GaSb | DFT (LDA) (remark: without LO-TO splitting) | highest-frequency Γ mode without LO–TO splitting 229 cm^-1 [experimental value: highest zone-centre phonon 226 cm⁻¹ (by Raman scattering, on a bulk sample)]
monoclinic V<sub>2</sub>TaCrC<sub>4</sub> (C2/m) | PET-OMat-S (machine-learned potential) (remark: without LO-TO splitting) | highest-frequency Γ mode without LO–TO splitting 738 cm^-1
zinc-blende AlAs (F-43m) | PBE+D3(BJ) (remark: without LO-TO splitting) | highest-frequency Γ mode without LO–TO splitting 360 cm^-1 [experimental value: highest zone-centre phonon 363 cm⁻¹ (zinc blende, Raman)]
orthorhombic Mg<sub>2</sub>Cd<sub>2</sub>S<sub>3</sub>Se (Cmmm), +2% biaxial strain in the (010) plane | DFT-PBE (remark: without LO-TO splitting) | highest-frequency Γ mode without LO–TO splitting 274 cm^-1